r2SCAN run on Sn2CdPb2S5 (R3m) finished: a = 4.110 Å, lattice parameter c = 50.26 Å, density = 6.265 g/cm3, mean nearest-neighbour distance = 2.876 Å
HSE06+D3 run on HfSe3 (P21/m) finished: a = 5.367 Å, unit-cell parameter b = 3.709 Å, lattice parameter c = 9.605 Å, density = 7.275 g/cm3, mean nearest-neighbour distance = 2.520 Å, lattice angle β of the conventional cell = 97.35 deg; vs lab value: a = 5.379 Å (295 K, powder X-ray diffraction, on the paper's own axes)
r2SCAN run on Sn2InAg9 (P-6m2), +3% equibiaxial strain in (0001) finished: a = 3.163 Å, lattice parameter c = 27.61 Å, density = 9.183 g/cm3, mean nearest-neighbour distance = 2.900 Å, shortest center-to-vertex distance in the Sn coordination polyhedron = 3.033 Å, distance from tin to the furthest atom in its first coordination sphere = 3.163 Å
r2SCAN run on Zn17Y2 (R-3m) finished: a = 8.867 Å, lattice parameter c = 12.95 Å, density = 7.284 g/cm3, mean nearest-neighbour distance = 2.593 Å, shortest center-to-vertex distance in the Zn coordination polyhedron = 2.522 Å, distance from zinc to the furthest atom in its first coordination sphere = 3.140 Å; vs lab value: a = 8.971, c = 13.139 Å (single crystal, single-crystal diffraction)
r2SCAN run on Ga5Cu2Ti (I4/mmm), -1% equibiaxial strain in (001) finished: a = 3.796 Å, lattice parameter c = 15.78 Å, density = 7.646 g/cm3, mean nearest-neighbour distance = 2.609 Å, shortest center-to-vertex distance in the Cu coordination polyhedron = 2.584 Å, distance from copper to the furthest atom in its first coordination sphere = 2.687 Å
r2SCAN run on Cu3LaO4 (Pm-3n) finished: a = 5.742 Å, density = 6.905 g/cm3, mean nearest-neighbour distance = 2.087 Å, shortest center-to-vertex distance in the La coordination polyhedron = 2.486 Å, distance from lanthanum to the furthest atom in its first coordination sphere = 2.486 Å
HSE06+D3 run on ordered Sn0.5Ge0.5SSe (Cm), -1% equibiaxial strain in (100) finished: a = 13.84 Å, unit-cell parameter b = 3.577 Å, lattice parameter c = 6.203 Å, density = 4.989 g/cm3, mean nearest-neighbour distance = 2.483 Å, shortest center-to-vertex distance in the Ge coordination polyhedron = 2.424 Å
r2SCAN run on GaCdSbTe (R3m) finished: a = 4.446 Å, lattice parameter c = 22.33 Å, density = 5.622 g/cm3, mean nearest-neighbour distance = 2.708 Å
r2SCAN run on Sn3GeO8 (Pmmm), -1% biaxial strain in the (010) plane finished: a = 3.102 Å, unit-cell parameter b = 6.624 Å, lattice parameter c = 6.596 Å, density = 6.822 g/cm3, mean nearest-neighbour distance = 1.984 Å, shortest center-to-vertex distance in the O coordination polyhedron = 1.934 Å
r2SCAN+rVV10 run on Ge3SiC4 (P-6m2) finished: a = 3.183 Å, lattice parameter c = 13.77 Å, density = 4.040 g/cm3, mean nearest-neighbour distance = 1.838 Å, shortest center-to-vertex distance in the Si coordination polyhedron = 1.838 Å, distance from silicon to the furthest atom in its first coordination sphere = 1.838 Å
r2SCAN run on Ni3Co2Si10 (Immm), +2.4% equibiaxial strain in (001) finished: a = 3.865 Å, unit-cell parameter b = 5.460 Å, lattice parameter c = 18.57 Å, density = 4.870 g/cm3, mean nearest-neighbour distance = 2.299 Å, shortest center-to-vertex distance in the Si coordination polyhedron = 2.277 Å
r2SCAN run on ordered Ga0.25Al0.75As0.5P0.5 (Pm), -1.5% [010] uniaxial strain finished: a = 5.598 Å, unit-cell parameter b = 3.882 Å, lattice parameter c = 7.885 Å, density = 3.513 g/cm3, mean nearest-neighbour distance = 2.384 Å, shortest center-to-vertex distance in the Al coordination polyhedron = 2.365 Å
PBEsol run on Ag3CrSe4 (P-43m) finished: a = 6.075 Å, density = 5.120 g/cm3, mean nearest-neighbour distance = 2.430 Å
PBEsol run on In3AuCo2Ni4 (Pm), +0.75% equibiaxial strain in (001) finished: a = 5.168 Å, unit-cell parameter b = 4.050 Å, lattice parameter c = 7.248 Å, density = 9.806 g/cm3, mean nearest-neighbour distance = 2.453 Å, shortest center-to-vertex distance in the Co coordination polyhedron = 2.330 Å
r2SCAN run on Cu10AlIn (P-62m), -1% biaxial strain in the (0001) plane finished: a = 4.464 Å, lattice parameter c = 8.558 Å, density = 8.738 g/cm3, mean nearest-neighbour distance = 2.553 Å, shortest center-to-vertex distance in the Cu coordination polyhedron = 2.541 Å, distance from copper to the furthest atom in its first coordination sphere = 2.683 Å
HSE06 run on wurtz-stannite ZnCu2SiS4 finished: a = 7.348 Å, unit-cell parameter b = 6.474 Å, lattice parameter c = 6.147 Å, density = 3.962 g/cm3, mean nearest-neighbour distance = 2.202 Å, shortest center-to-vertex distance in the Zn coordination polyhedron = 2.329 Å; vs lab value: a = 7.437, b = 6.4, c = 6.139 Å (single crystal, 296 K, single-crystal X-ray diffraction, on the paper's own axes), density 3.964 g/cm³ (orthorhombic, calculated from X-ray cell)